Task: estimate the PBEsol result for intermetallic CaCdPb (P-62m, #189).
Answer: formation energy -0.43 eV/atom

Q: What does PBEsol give for ordered BaZr0.5Ti0.5O3 (P4mm, #99)?
A: The formation energy is -3.31 eV/atom.

Task: estimate the SCAN result for TaNbC (tantalum niobium carbide) (P2/m, #10).
Answer: electronic density of states near the Fermi level (within about 0.2 eV) 0.251 states/eV per atom

Task: estimate the HSE06 result for monoclinic NaOH.
Answer: theoretical lowest direct band-gap energy E_dir 4.853 eV

Q: What does SevenNet-l3i5 (machine-learned potential) give for NaZnO4 (sodium zinc oxide) (P2/m, #10)?
A: The formation energy is -0.75 eV/atom.

Task: estimate the PBEsol result for TaNbN2 (Imm2) (-3% biaxial strain in the (001) plane).
Answer: longest Nb–X distance (X = first-shell neighbor) 2.239 Å and perpendicular strain ε⊥ along the (001) normal 1.496 %

Experimentally, SnO2 (rutile, P42/mnm) has a bulk modulus of 212.3 GPa.
Task: estimate the PBEsol result for anatase-type SnO2 (I41/amd).
Answer: bulk elastic modulus 152 GPa

Task: estimate the SCAN result for ZnGeSe2 (R-3m).
Answer: electronic density of states near the Fermi level (within about 0.2 eV) 0.117 states/eV per atom

Task: estimate the LDA result for PbCdSSe (Pmm2).
Answer: atomic volume 30.2 Å³ per atom

Task: estimate the r2SCAN result for Cd4SSeTe2 (P3m1).
Answer: formation energy -0.63 eV/atom

Task: estimate the MACE-MPA-0 (machine-learned potential) result for Pb4Sn3Se7 (lead tin selenide) (R-3m, #166) (R-3m order with 14% unlike pairs).
Answer: atomic volume 29.1 Å³ per atom

Task: estimate the PBE result for K4OI2 (I4/mmm, #139) (+2% biaxial strain in the (100) plane) (remark: doubtful: the differences between the cells may be largely numerical noise or rounding).
Answer: reciprocal of the direction-averaged inverse hole effective mass 1.728 m0

Task: estimate the PBEsol result for Ga3Al3P5As (P3m1, #156) (-0.5% biaxial strain in the (0001) plane).
Answer: theoretical Eg 1.11 eV

Task: estimate the RPBE result for ordered CsCl0.25Br0.75 (Cmmm, #65) (remark: doubtful: it includes the strain energy of another functional's geometry).
Answer: formation energy -1.77 eV/atom

Q: What does PBEsol give for ordered HfSn0.5Si0.5O4 (Imm2, #44) (remark: doubtful: it includes the strain energy of another functional's geometry)?
A: The ΔE relative to the Cmm2 configuration is -10.99 meV atom⁻¹.

Q: What does PBE give for intermetallic AuNi2 (Immm, #71) (on the lattice of PtNi2)?
A: The electronic density of states near the Fermi level (within about 0.2 eV) is 1.621 states/eV per atom, the Fermi-surface average of vF is 2.332 10⁵ m/s, the electron spin polarization in an energy window around EF is -76.57 % and the maximum site-projected spin moment is 0.490 Bohr magnetons.

When PbSe (Fm-3m) is measured, the volume is 28.71 Å³/atom (diffraction).
Task: estimate the r2SCAN result for rock salt PbSe (Fm-3m, #225).
Answer: atomic volume 29.2 Å³ per atom

Task: estimate the HSE03 result for YLaCl6 (P-6).
Answer: theoretical Eg 5.29 eV

Q: What does r2SCAN give for VMoCl6 (vanadium molybdenum chloride) (P-31m, #162) (remark: doubtful: so small a gap may close between the k-points)?
A: The theoretical Eg is 0.03 eV.

Experiment gives Sb (Pm-3m) a volume of 31.55 Å³/atom (diffraction).
Q: What does PBE+D3(BJ) give for simple cubic Sb?
A: The atomic volume is 28.5 Å³ per atom.

Task: estimate the PBE result for NaAuBr3 (C2/m).
Answer: theoretical Eg 0.36 eV

Task: estimate the PBEsol result for an atomically thin sheet of GaS (gallium sulfide) (-3% biaxial strain in its plane).
Answer: theoretical lowest direct band-gap energy E_dir 3.288 eV

Task: estimate the PET-MAD-S 1.6 (machine-learned potential) result for ordered Mg0.5Zn0.5Se (R3m, #160) (+1.5% biaxial strain in the (0001) plane).
Answer: ΔE vs. the undeformed cell 3.558 meV atom⁻¹ and mean in-plane stress (negative in compression) 1.510 GPa

As measured, MgS (Fm-3m) has a volume of 17.61 Å³/atom (diffraction).
Task: estimate the LDA result for B3 MgS.
Answer: atomic volume 22.5 Å³ per atom

Task: estimate the r2SCAN result for ScGa2In3N6 (C2/m) (+2% uniaxial strain along [001]).
Answer: theoretical lowest direct band-gap energy E_dir 1.788 eV

Task: estimate the LAK result for K4CuAs2 (potassium copper arsenide) (R-3m, #166) (remark: doubtful: it includes the strain energy of another functional's geometry).
Answer: formation energy -0.44 eV/atom

Task: estimate the PET-OMat-S (machine-learned potential) result for TaSi5C6 (P3m1).
Answer: bulk elastic modulus 202 GPa

Q: What does mBJ give for SnZnO2 (P4mm) (remark: doubtful)?
A: The reciprocal of the direction-averaged inverse hole effective mass is 1.820 m0.

Task: estimate the PBE result for ordered CdS0.5Se0.5 (P3m1, #156) (+1.6% biaxial strain in the (10-10) plane).
Answer: atomic volume 28.4 Å³ per atom

Task: estimate the MACE-MPA-0 (machine-learned potential) result for ordered HfTa1.5Nb0.5C3 (Pm, #6) (-3% biaxial strain in the (001) plane).
Answer: atomic volume 11.1 Å³ per atom

Task: estimate the MACE-MPA-0 (machine-learned potential) result for intermetallic Pt3Cd3In2 (Pmm2, #25).
Answer: Hill shear modulus 16.17 GPa and Hill-averaged Young's modulus 46.02 GPa

In the lab, unstrained KNbO3 (Amm2) shows an electronic permittivity of 4.69 and a refractive index of 2.2 (single crystal, at 633 nm).
Q: What does PBEsol give for KNbO3 (P4mm) (-2.25% uniaxial strain along [110])?
A: The lowest optical phonon frequency at Γ (imaginary shown as negative) is -29.59 1/cm, the average high-frequency dielectric constant is 5.615 and the directionally averaged long-wavelength refractive index is 2.370.